First-principles data

compound & symmetry & case & functional & remark & result & experiment \\
\hline
TiRuPtCu & Pmmm, orthorhombic & - & r2SCAN & - & unscreened plasma energy of free electrons 4.12 eV; least unscreened plasma energy over polarisations 3.33 eV; lowest plasmon 22.40 eV; sunlight absorbed by an opaque piece 38 %; daylight through a 10 nm film 8 %; width of hyperbolic range 0.00 eV & - \\
BiRhGeO$_{6}$ & P$\bar{3}$1c, trigonal & - & r2SCAN & - & mean Bader charge (Bi) 2.16 e; mean Bader charge (Rh) 1.80 e; mean Bader charge (Ge) 2.52 e; mean Bader charge (O) -1.08 e & - \\
MgZnS2 & P3m1 & - & r²SCAN+SOC & - & valence split off energy 0.063 eV; valence spin splitting 0.00 meV; conduction spin splitting 0.00 meV & - \\
face-centered cubic Ba & - & - & r2SCAN & - & mean Bader basin volume (Ba) 67.1 Å³ & - \\
Pd$_{8}$Al$_{2}$Sn & Immm, orthorhombic & - & r2SCAN & - & interband ε2 (3 eV) 8.8; interband ε2 (5 eV) 5.0 & - \\
IrPtZn2 & P4/mmm & - & r2SCAN & - & absorption of a small sphere in water (400 to 700 nm) 17 μm²/μm³; absorption of a small sphere in water (700 to 1350 nm) 5.9 μm²/μm³ & - \\
ordered Na$_{2}$Ba$_{0.25}$Sr$_{0.75}$ & P3m1, trigonal & - & r2SCAN & - & mean Bader basin volume (Na) 20.7 Å³; mean Bader basin volume (Ba) 56.0 Å³; mean Bader basin volume (Sr) 101.2 Å³ & - \\
BiSn$_{3}$Se$_{6}$ & P2$_{1}$/m, monoclinic & - & r²SCAN+rVV10 & - & formation energy -0.38 eV per atom & - \\
Y$_{3}$InO$_{6}$ & R$\bar{3}$, rhombohedral & - & r2SCAN & - & mean Bader basin volume (Y) 13.0 Å³; mean Bader basin volume (In) 11.8 Å³; mean Bader basin volume (O) 15.7 Å³ & - \\
Na$_{2}$NbI$_{6}$ & R$\bar{3}$, rhombohedral & - & r²SCAN+rVV10 & - & magnetisation 0.035 T & - \\
SrAuO2 & Pmma & - & r2SCAN & - & field gradient Vzz (Sr) -2.18 ×10²¹ V/m²; field gradient's asymmetry (Sr) 0.05; quadrupole coupling size (Sr) 16.1 MHz; highest NQR line (Sr) 2.67 MHz & - \\
Mn$_{4}$Ta$_{2}$O$_{9}$ & P$\bar{3}$c1, trigonal & - & r²SCAN+U & - & shear modulus 56.0 GPa; Young's modulus 150 GPa; Poisson ratio 0.34; density 6.84 g/cm³; hydrostatic bulk modulus 158 GPa; universal anisotropy index 0.36 & density 6.81 g/cm³ (hexagonal, Mn4Nb2O9 type, X-ray density), bulk modulus 153.3 GPa (powder, high-pressure synchrotron XRD) \\
Na$_{3}$TlPa$_{2}$Se$_{6}$ & C2/m, monoclinic & - & r²SCAN+rVV10 & - & energy above hull 60 meV/atom; cohesive energy 4.37 eV/atom; density 6.09 g/cm³; formation energy with spin-orbit coupling -1.382 eV/atom & - \\
Cs$_{3}$MnI$_{5}$ & I4/mcm, tetragonal & - & r²SCAN+U+rVV10 & - & bulk over shear modulus 1.70; longitudinal sound speed 2.18 km/s; transverse sound speed 1.25 km/s; mean sound speed 1.39 km/s; Debye temperature 115 K; minimum lattice thermal conductivity 0.20 W/(m K) & - \\
NiIr$_{3}$ & R$\bar{3}$m, rhombohedral & - & r2SCAN & - & sizes of spin moments (with spin-orbit coupling, Ni) 0.64 μB; net spin moment (with spin-orbit coupling) 0.73 μB per formula unit & - \\
ordered PtIn$_{0.5}$Ga$_{0.5}$ & P2$_{1}$/m, monoclinic & - & r2SCAN & - & unscreened plasma energy of free electrons 6.26 eV; least unscreened plasma energy over polarisations 4.93 eV; lowest plasmon 12.70 eV; plasmonic quality −ε1/ε2 at 633 nm 0.18; sunlight absorbed by an opaque piece 38 %; daylight through a 10 nm film 30 % & - \\
AgCuSn$_{2}$S$_{4}$ & Fmm2, orthorhombic & 119Sn nuclear gamma resonance (NGR) spectrum & r2SCAN & - & isomer shift against CaSnO3 or SnO2 (Sn) 2.55 mm/s; quadrupole splitting (Sn) -0.36 mm/s; field gradient Vzz (Sn) 3.86 ×10²¹ V/m²; field gradient's asymmetry (Sn) 0.88 & - \\
FePd$_{5}$Al$_{2}$ & Pbam, orthorhombic & - & r2SCAN & - & resistivity times mean free path along worst axis 21.1 ×10⁻¹⁶ Ω m²; spin polarisation of current 39 % & - \\
Ba$_{2}$Au$_{2}$Zn$_{3}$ & C2/m, monoclinic & - & r2SCAN & - & width of hyperbolic range 0.00 eV; mean interband ε2 from 800 to 2500 nm 36 & - \\
FePd & P4/nmm, tetragonal & - & r2SCAN & - & volume 13.7 Å³ per atom & - \\
CaAgInF$_{6}$ & P4$_{2}$nm, tetragonal & - & r²SCAN shifted to the HSE06 gap & - & onset of direct absorption at 1 per μm 4.72 eV; computed onset above band gap 0.71 eV; onset of direct absorption at 10 per μm 7.83 eV; direct absorption at 589 nm 0.00 per μm; efficiency of an ideal solar cell 0.5 μm thick by direct absorption 0.0 % & - \\
Na$_{3}$Ag$_{3}$As$_{2}$ & R$\bar{3}$m, rhombohedral & - & r2SCAN & - & hole mass (in the ab plane) 0.47 m_e; hole mass (along c) 1.2 m_e & - \\
orthorhombic GeS & Pnma & - & r²SCAN+rVV10 & - & bulk modulus 31 GPa & bulk modulus 40.7 GPa (alpha-SnS type) \\
C$_{10}$H$_{8}$IN$_{3}$NiO & C2/m, monoclinic & - & r²SCAN+rVV10 & - & mean Bader basin volume (Ni) 13.5 Å³; mean Bader basin volume (C) 10.5 Å³; mean Bader basin volume (O) 17.9 Å³; mean Bader basin volume (N) 13.1 Å³; mean Bader basin volume (H) 6.5 Å³; mean Bader basin volume (I) 47.9 Å³ & - \\
Ba2SrF6 & Immm & - & r²SCAN shifted to the HSE06 gap & - & onset of direct absorption at 1 per μm 8.90 eV; computed onset above band gap 0.16 eV; onset of direct absorption at 10 per μm 9.53 eV; direct absorption at 589 nm 0.00 per μm; efficiency of an ideal solar cell 0.5 μm thick by direct absorption 0.0 % & - \\
Rb3BaPu2O9 & Cm & - & r²SCAN shifted to the HSE06 gap & - & refractive index at 589 nm (at 32° from a) 2.15; refractive index at 589 nm (at 32° from c) 2.22; refractive index at 589 nm (at 3° from b) 2.23 & - \\
ordered Mg$_{0.5}$Cd$_{0.5}$Se & Cm, monoclinic & - & r²SCAN+rVV10 shifted to the HSE06 gap & - & refractive index at 589 nm (at 3° from c) 2.40; refractive index at 589 nm (along b) 2.41; refractive index at 589 nm (nearly perpendicular to the bc plane) 2.43 & - \\
L12 ZrIr$_{3}$ & Pm$\bar{3}$m, cubic & - & r2SCAN & - & field gradient Vzz (Zr) 0.00 ×10²¹ V/m² & - \\
Ag$_{3}$At$_{2}$Cl & Imm2, orthorhombic & - & r²SCAN+rVV10 & - & mean Bader basin volume (Ag) 22.4 Å³; mean Bader basin volume (At) 39.7 Å³; mean Bader basin volume (Cl) 25.6 Å³ & - \\
In$_{3}$AsTe$_{3}$ & Cm, monoclinic & - & r²SCAN+rVV10 & - & elastic constant (C46) 4.6 GPa & - \\
Ag3GaAl4 & Pmn21 & - & r2SCAN & - & permittivity at 633 nm (ε1) -27; permittivity at 633 nm (ε2) 31 & - \\
Dy$_{2}$AlGe$_{2}$ & P4/mbm, tetragonal & - & r2SCAN & metallic, and in good metals electrons carry most of the heat & bulk over shear modulus 1.56; longitudinal sound speed 4.52 km/s; transverse sound speed 2.66 km/s; mean sound speed 2.94 km/s; Debye temperature 319 K; minimum lattice thermal conductivity 0.72 W/(m K) & - \\